DFT results

According to r²SCAN+rVV10, K5Ti6Te12 [Cm] (remark: the magnetic order is undecided) has a largest local moment of 0.81 Bohr magnetons, a saturation magnetic polarisation J_s of 0.08 T, a magnitude of the spin polarization at the Fermi level of 100 % and an E(lowest non-FM order) − E(FM) of 0.0 meV per magnetic atom.

According to r²SCAN+U, NiFe2O4 [Pmma] has a largest local moment of 3.96 Bohr magnetons, a saturation magnetic polarisation J_s of 0.00 T and an E(lowest non-FM order) − E(FM) of -197 meV per magnetic atom. As measured, NiFe2O4 (Fd-3m) has an ordered moment of 4.73 μB (for Fe, octahedral site, neutron diffraction). As measured, NiFe2O4 (spinel, Fd-3m) has a saturation magnetisation of 0.34 T (298 K).

According to DFT (r2SCAN), MnCoRu6 [Pmm2] has a largest local moment of 3.47 Bohr magnetons, a saturation magnetic polarisation J_s of 0.00 T, a magnitude of the spin polarization at the Fermi level of 0.00 % and an E(lowest non-FM order) − E(FM) of -98 meV per magnetic atom.

According to DFT (r2SCAN), Nb6Mn6Zn2GeSi3 [P-6] has a largest local moment of 3.35 Bohr magnetons, a saturation magnetic polarisation J_s of 0.72 T, a magnitude of the spin polarization at the Fermi level of 21 % and an E(lowest non-FM order) − E(FM) of 35 meV per magnetic atom.

According to DFT (r2SCAN), CuAu-I-type MnPt has a largest local moment of 4.04 Bohr magnetons, a saturation magnetic polarisation J_s of 0.00 T, a magnitude of the spin polarization at the Fermi level of 0.00 % and an E(lowest non-FM order) − E(FM) of -185 meV per magnetic atom. Measurements on it find an ordered moment of 4.3 μB (powder, for Mn, 295 K, neutron diffraction).

According to r²SCAN+rVV10, CdMn3S4 [P3m1] has a largest local moment of 4.15 Bohr magnetons, a saturation magnetic polarisation J_s of 0.00 T and an E(lowest non-FM order) − E(FM) of -147 meV per magnetic atom.

At the r²SCAN+rVV10 level, MgMn2Rh2P4 [P21/m] shows a largest local moment of 3.79 Bohr magnetons, a saturation magnetic polarisation J_s of 0.27 T, a magnitude of the spin polarization at the Fermi level of 17 % and an E(lowest non-FM order) − E(FM) of -42 meV per magnetic atom.

According to DFT (r2SCAN), spinel CoCr2O4 [Fd-3m] has a largest local moment of 2.42 Bohr magnetons, a saturation magnetic polarisation J_s of 0.49 T and an E(lowest non-FM order) − E(FM) of -83 meV per magnetic atom. As measured, it has a net moment of 0.0114 μB/atom (the net moment of a conical spiral, on a single crystal).

At the DFT (r2SCAN) level, Ca2IrO4 [Pbam] shows a largest local moment of 0.47 Bohr magnetons, a saturation magnetic polarisation J_s of 0.00 T and an E(lowest non-FM order) − E(FM) of -7.2 meV per magnetic atom.

At the DFT (r2SCAN) level, Ca2Mg7Tc(CN2)10 [P-3m1] (remark: the magnetic order is undecided) shows a largest local moment of 0.79 Bohr magnetons, a saturation magnetic polarisation J_s of 0.03 T, a magnitude of the spin polarization at the Fermi level of 99 % and an E(lowest non-FM order) − E(FM) of 0.0 meV per magnetic atom.

According to DFT (r2SCAN), GeRu2O5 [P21/c] has a largest local moment of 0.91 Bohr magnetons and a saturation magnetic polarisation J_s of 0.00 T.

According to r²SCAN+U, VAs2O4 [P42/mbc] has a largest local moment of 2.13 Bohr magnetons, a saturation magnetic polarisation J_s of 0.00 T and an E(lowest non-FM order) − E(FM) of -227 meV per magnetic atom.

According to r²SCAN+U, SrFe2SiO5 [P4/nmm] has a largest local moment of 3.39 Bohr magnetons, a saturation magnetic polarisation J_s of 0.00 T and an E(lowest non-FM order) − E(FM) of -133 meV per magnetic atom.

At the DFT (r2SCAN) level, NaSr7Ti4V4N16 [Cm] shows a largest local moment of 0.60 Bohr magnetons, a saturation magnetic polarisation J_s of 0.00 T and a magnitude of the spin polarization at the Fermi level of 0.00 %.

According to r²SCAN+U, Mn2AlO2F3 [P-4m2] has a largest local moment of 4.14 Bohr magnetons, a saturation magnetic polarisation J_s of 0.00 T and an E(lowest non-FM order) − E(FM) of -32 meV per magnetic atom.

At the r²SCAN+rVV10 level, CrP2N5 [P21/c] shows a largest local moment of 2.62 Bohr magnetons, a saturation magnetic polarisation J_s of 0.00 T and an E(lowest non-FM order) − E(FM) of -196 meV per magnetic atom.

At the DFT (r2SCAN) level, Lu2FeCoC2 [P-4m2] shows a largest local moment of 1.90 Bohr magnetons, a saturation magnetic polarisation J_s of 0.00 T, a magnitude of the spin polarization at the Fermi level of 0.00 % and an E(lowest non-FM order) − E(FM) of -107 meV per magnetic atom.

According to DFT (r2SCAN), InGeRuO6 [P312] has a largest local moment of 1.51 Bohr magnetons, a saturation magnetic polarisation J_s of 0.00 T and an E(lowest non-FM order) − E(FM) of -53 meV per magnetic atom.

According to r²SCAN+U, Zn4FeScO7 [P63/mmc] has a largest local moment of 3.76 Bohr magnetons, a saturation magnetic polarisation J_s of 0.00 T and an E(lowest non-FM order) − E(FM) of -243 meV per magnetic atom.

At the DFT (r2SCAN) level, Cu2WO6 [P63/mcm] (remark: the magnetic order is undecided) shows a largest local moment of 0.93 Bohr magnetons and a saturation magnetic polarisation J_s of 0.00 T.

At the DFT (r2SCAN) level, Co4Al [I4/m] shows a largest local moment of 1.73 Bohr magnetons, a saturation magnetic polarisation J_s of 1.34 T, a magnitude of the spin polarization at the Fermi level of 51 % and an E(lowest non-FM order) − E(FM) of 100 meV per magnetic atom.

At the DFT (r2SCAN) level, RbLi6Ni2N3 [R-3m] shows a largest local moment of 0.68 Bohr magnetons, a saturation magnetic polarisation J_s of 0.00 T and an E(lowest non-FM order) − E(FM) of -30.7 meV per magnetic atom.

At the r²SCAN+U level, NiGe2O5 [P-1] shows a largest local moment of 1.69 Bohr magnetons, a saturation magnetic polarisation J_s of 0.00 T and an E(lowest non-FM order) − E(FM) of -2 meV per magnetic atom.

According to r²SCAN+rVV10, TiIr2O7 [Pnna] has a largest local moment of 0.30 Bohr magnetons, a saturation magnetic polarisation J_s of 0.00 T, a magnitude of the spin polarization at the Fermi level of 0.00 % and an E(lowest non-FM order) − E(FM) of -20 meV per magnetic atom.

At the r²SCAN+rVV10 level, ScMg3TiSb4 [Pm] shows a largest local moment of 0.84 Bohr magnetons, a saturation magnetic polarisation J_s of 0.00 T, a magnitude of the spin polarization at the Fermi level of 0.00 % and an E(lowest non-FM order) − E(FM) of -10 meV per magnetic atom.

At the DFT (r2SCAN) level, YMo2Mn [P-1] (remark: the magnetic order is undecided) shows a largest local moment of 4.06 Bohr magnetons, a saturation magnetic polarisation J_s of 0.06 T, a magnitude of the spin polarization at the Fermi level of 2 % and an E(lowest non-FM order) − E(FM) of -195 meV per magnetic atom.

At the r²SCAN+rVV10 level, FeIn2Se3S [P21/c] shows a largest local moment of 2.88 Bohr magnetons, a saturation magnetic polarisation J_s of 0.00 T and an E(lowest non-FM order) − E(FM) of -363 meV per magnetic atom.

At the r²SCAN+rVV10 level, MnOF [Pmmn] (remark: the magnetic order is undecided) shows a largest local moment of 3.38 Bohr magnetons, a saturation magnetic polarisation J_s of 0.00 T and an E(lowest non-FM order) − E(FM) of -1 meV per magnetic atom.

At the DFT (r2SCAN) level, B20 CoGe [P213] (remark: the magnetic order is undecided) shows a largest local moment of 0.50 Bohr magnetons, a saturation magnetic polarisation J_s of 0.00 T, a magnitude of the spin polarization at the Fermi level of 0.00 % and an E(lowest non-FM order) − E(FM) of -3 meV per magnetic atom.

At the r²SCAN+U level, Cr2O3 [P321] shows a largest local moment of 2.45 Bohr magnetons, a saturation magnetic polarisation J_s of 0.00 T and an E(lowest non-FM order) − E(FM) of -86 meV per magnetic atom. Measurements on Cr2O3 (corundum, R-3c) find an ordered moment of 2.8 μB (for Cr, neutron diffraction).

According to r²SCAN+U, SrMnSO6 [P312] (remark: the magnetic order is undecided) has a largest local moment of 2.59 Bohr magnetons, a saturation magnetic polarisation J_s of 0.33 T and an E(lowest non-FM order) − E(FM) of 0.0 meV per magnetic atom.

According to DFT (r2SCAN), NbWMn6 [Cmme] has a largest local moment of 3.90 Bohr magnetons, a saturation magnetic polarisation J_s of 0.00 T and a magnitude of the spin polarization at the Fermi level of 0.00 %.